Simulation summary

Formula; Symmetry; System; Method; Volume [Å³ per atom]; expt.
AlCNi3; Pm-3m, #221; -; DFT-LDA; 10.1; -
ScGaBN3; P-3m1; -; GGA-PBE; 11.1; -
NaCu2; P6/mmm, #191; -; GGA-PBEsol; 14.8; -
rock-salt AgCl; Fm-3m; -2% biaxial strain in the (111) plane; PBE+D3(BJ); 21.0; unstrained AgCl (Fm-3m): volume = 21.33 Å³/atom (diffraction)